B1 CrC (under biaxial strain of +0.8% in the (110) plane) was studied in LDA (remark: doubtful), where its cell volume per atom equals 8.1 Å^3/atom.

Within PBEsol, CaO in P42/mnm (remark: without LO-TO splitting) is found to have a highest-frequency Γ mode without LO–TO splitting of 487 1/cm. Experiment gives CaO (Fm-3m) a highest zone-centre phonon of 311 cm⁻¹.

MgCd2S2Te in P3m1 was studied in GLLB-SC, where its conduction-band effective mass equals 0.18 m₀.

Within r2SCAN0, CaMnSe2O8 in #12 is found to have a cell volume per atom of 14.0 Å^3/atom.

Cd4ZnO5 in #79 was studied in PBEsol, where its cell volume per atom equals 12.3 Å^3/atom.

Within LDA, Y3GaO in #221 is found to have an electronic density of states near the Fermi level (within about 0.2 eV) of 0.469 states/eV per atom.

Within r2SCAN, NbCoNiAl in #216 (uniaxially strained by +2% along [111], zero transverse strain) is found to have an electronic density of states near the Fermi level (within about 0.2 eV) of 0.685 states/eV per atom, a mean magnitude of the group velocity on the Fermi surface of 2.926 10⁵ m/s, a spin polarisation of the electronic states near the Fermi level of -50.08 %, a maximum site-projected spin moment of 1.485 μ_B, an E_strained − E_unstrained of 5.431 meV per atom and a uniaxial stress σ (positive in tension) of 6.353 GPa.

Within optB88-vdW, Rb2AuAgS2 in #12 is found to have a directionally averaged hole effective mass (harmonic mean) of 1.393 m₀.

Within PET-OMAD-S (machine-learned potential), Be4Si3CN8 in #5 (uniaxially strained by -3.6% along [001], zero transverse strain) is found to have an E_strained − E_unstrained of 17.87 meV per atom and a uniaxial stress σ (positive in tension) of -20.35 GPa.

ZrSn3S7Se in #160 was studied in r2SCAN (remark: without LO-TO splitting), where its highest-frequency Γ mode without LO–TO splitting equals 330 1/cm.

InGa5PBi5 in #25 was studied in r2SCAN+D4, where its theoretical band-gap energy equals 0.00 eV.

Within HSE06, BaSrCd2Zn2 in #164 is found to have a VRH shear modulus G of 13.21 GPa, a Hill-averaged Young's modulus of 34.45 GPa, an elastic stiffness coefficient c11 of 58.24 GPa, an elastic stiffness coefficient c12 of 25.15 GPa, an elastic stiffness coefficient c13 of 17.04 GPa and an elastic stiffness coefficient c33 of 37.34 GPa.

Within PBEsol, RhPtAl2 in #123 is found to have a compression modulus of 209 GPa.

Within HSE06, chalcopyrite CuBS2 (under biaxial strain of +2.25% in the (100) plane) is found to have a theoretical direct band gap of 2.956 eV. Experiment gives unstrained CuBS2 (I-42d) a band gap of 3.61 eV (powder, UV-Vis diffuse reflectance).

Within r2SCAN, Ga4PSb3 in #8 (under biaxial strain of -0.8% in the (001) plane) is found to have a softest optical mode frequency at q = 0 (negative if unstable) of 42.18 1/cm.

Ca2Mg3Ag in R-3m was studied in r2SCAN (remark: doubtful), where its electronic density of states near the Fermi level (within about 0.2 eV) equals 0.618 states/eV per atom.

PdAg3 in P63/mmc was studied in PBEsol, where its phonon-limited basal-plane resistivity at 300 K equals 2.151 μΩ cm, its e-ph resistivity at 300 K (I ∥ c) equals 1.986 μΩ cm, its electron-phonon coupling constant λ equals 0.095 and its electronic mean free path ℓ at 300 K equals 49.99 nm.

InAlSb2 in #21 was studied in PBEsol, where its electronic density of states near the Fermi level (within about 0.2 eV) equals 0.375 states/eV per atom and its mean magnitude of the group velocity on the Fermi surface equals 10.28 10⁵ m/s.

Within SOGGA, HfZr3 in #25 is found to have a cell volume per atom of 22.2 Å^3/atom.

K2SrI4 in #12 was studied in r2SCAN, where its static dielectric constant κ equals 5.6.

MnN in P-62m was studied in PBEsol+DMFT, where its maximum long-time d-shell magnetic moment in the paramagnetic phase equals 3.121 μ_B and its instantaneous d-shell moment (maximum over sites) equals 3.455 μ_B.

ZrSSe in #11 (under biaxial strain of +0.75% in the (100) plane) was studied in PET-OMAD-S+D3(BJ) (machine-learned potential), where its E_strained − E_unstrained equals 1.000 meV per atom and its direction-averaged in-plane stress σip (positive for tension) equals 1.001 GPa.

Sc3Se in #63 was studied in LDA, where its formation enthalpy equals -0.90 eV per atom.

Ge5SSe2Te2 in #8 was studied in r2SCAN+SOC (remark: doubtful: it includes the strain energy of another functional's geometry), where its formation enthalpy equals -0.10 eV per atom.

Within r2SCAN, In5AlN6 in #156 (remark: without LO-TO splitting) is found to have a highest-frequency Γ mode without LO–TO splitting of 759 1/cm.

GeInSbSe in #156 was studied in HSE06+D3(BJ), where its conduction-band effective mass equals 0.08 m₀.

Within GW (G0W0@PBE), Ga3BP4 in Pmm2 is found to have a theoretical band-gap energy of 1.56 eV.

Na2CuAsSe4 in I-42m (on the lattice of Na2CuAsS4) was studied in MACE-MPA-0 (machine-learned potential) (remark: without LO-TO splitting), where its highest-frequency Γ mode without LO–TO splitting equals 278 1/cm.

Within PBEsol, BaPt2As in #122 (remark: doubtful) is found to have an electronic density of states near the Fermi level (within about 0.2 eV) of 0.326 states/eV per atom.

Sr2Ru4Ge2AsP in #38 (under biaxial strain of +2% in the (100) plane) was studied in rev-vdW-DF2 (remark: doubtful), where its electronic density of states near the Fermi level (within about 0.2 eV) equals 0.458 states/eV per atom.

Within PET-MAD-S 1.6 (machine-learned potential), SnSi4C5 in #156 is found to have a VRH shear modulus G of 148.8 GPa, a Hill-averaged Young's modulus of 356.0 GPa, an elastic stiffness coefficient c11 of 416.5 GPa, an elastic stiffness coefficient c12 of 102.4 GPa, an elastic stiffness coefficient c13 of 59.37 GPa and an elastic stiffness coefficient c33 of 484.1 GPa.

Within PBEsol, FeBiO4 in Cmmm is found to have an electronic density of states near the Fermi level (within about 0.4 eV) of 0.453 states/eV per atom, a spin polarisation of the electronic states near the Fermi level of -42.20 % and a maximum site-projected spin moment of 2.186 μ_B.